Computed values

kotoite (B<sub>2</sub>Mg<sub>3</sub>O<sub>6</sub>)
functional: r2SCAN+D3
volume per atom: 9.2 A^3/atom
expt.: volume = 9.29 Å³/atom (diffraction)

trigonal Ba<sub>3</sub>NiO<sub>9</sub>Ta<sub>2</sub> (P-3m1)
functional: HSE06+D3
ε<sub>∞</sub>: 4.36

monoclinic H<sub>3</sub>LiO<sub>6</sub>Se<sub>2</sub> (Pc)
functional: r2SCAN
lattice parameter along the a axis: 5.460 Å
cell length b: 7.935 Å
lattice constant c: 7.137 Å
lattice angle β: 122.91 degrees

orthorhombic Li<sub>2</sub>O<sub>3</sub>Si (Cmc2<sub>1</sub>)
functional: B3LYP
ΔE<sub>f</sub>: -2.78 eV/atom
expt.: formation enthalpy = -1648.1 kJ/mol, or -2.8469 eV/atom (298 K)

CdIn2S4 (Fd-3m)
functional: PBE
remark: of the electrons alone, at long wavelengths
refractive index: 2.70
Δn: 0.000
expt.: refractive index = 2.55

211 MAX phase AlCNb<sub>2</sub>
functional: HSE06+D3
K<sub>0</sub>: 207 GPa
expt.: bulk modulus = 208 GPa (powder, synchrotron X-ray diffraction in diamond-anvil cell)

orthorhombic B<sub>4</sub>Mg (Pnma)
functional: BEEF-vdW
ΔE<sub>f</sub>: -0.13 eV/atom
expt.: formation enthalpy = -25.1 kcal/mol (298 K, high-temperature equilibrium)

Cd12Ge17B8O58 (P-4)
functional: HSE06+D3
lattice parameter along the a axis: 14.871 Å
lattice constant c: 4.680 Å
expt.: a = 14.928, c = 4.697 Å (293 K, diffraction)

monoclinic LiNb<sub>3</sub>O<sub>8</sub> (P2<sub>1</sub>/c)
functional: LDA
ΔE<sub>f</sub>: -2.95 eV/atom

Fe2P-type Pd<sub>2</sub>Si
functional: rev-vdW-DF2
longitudinal elastic wave velocity: 5.22 km s⁻¹
transverse sound speed c<sub>T</sub>: 2.35 km s⁻¹
T<sub>D</sub>: 317 K
expt.: Debye temperature = 337 K (calorimetric, low-temperature specific heat)

cubic Laves phase Al<sub>2</sub>Ce
functional: vdW-DF2
local spin moment on Ce: 0.93 μ_B
expt.: ordered moment = 0.63 μB (for Ce, site-averaged ordered moment)

rock-salt BaO (Fm-3m)
functional: r2SCAN0
NAC-corrected ω<sub>max</sub> at Γ: 422 cm-1
LO phonon frequency at Γ: 422 cm-1
expt.: zone-centre LO phonon = 440 cm⁻¹